Computed values

ordered W0.5Mo0.5Se0.5S0.5Te (P3m1, #156); LDA (remark: doubtful: it includes the strain energy of another functional's geometry); formation enthalpy: -0.43 eV atom⁻¹
ZnRu3N (Pm-3m, #221); PET-OMat-S (machine-learned potential); volume per atom: 12.8 Å³/atom
In2NSb (Cm, #8), -3.6% [100] uniaxial strain, lateral dimensions fixed; r2SCAN; DOS near E_F (about ±0.2 eV): 0.135 states/eV per atom
In2PSb (P-4m2); PET-OMAD-S (machine-learned potential); elastic modulus C44: 29.07 GPa; Poisson's ratio from the Hill-averaged bulk and shear moduli: 0.305; empirically estimated Vickers hardness: 3.469 GPa; longitudinal sound speed in the polycrystalline material: 3.913 km s⁻¹; isotropic aggregate V_S: 2.074 km s⁻¹; θ_D from elastic constants: 222.8 K
NaSn2As2 (R-3m), +1.5% biaxial strain in the (0001) plane; r2SCAN; (0001) out-of-plane strain: -0.921 %
PbZnS2 (P4mm, #99); r2SCAN; formation enthalpy: -0.47 eV atom⁻¹
La3Sb3V2O14 (P1); PBE+U; volume per atom: 13.7 Å³/atom
SnSSe (P-3m1, #164), (0001)-plane biaxial strain: +1%; PBE+D3(BJ); calculated energy gap: 0.66 eV [expt.: SnSSe (alloy, P-3m1): band gap 1.59 eV (nanostructure, diffuse reflectance)]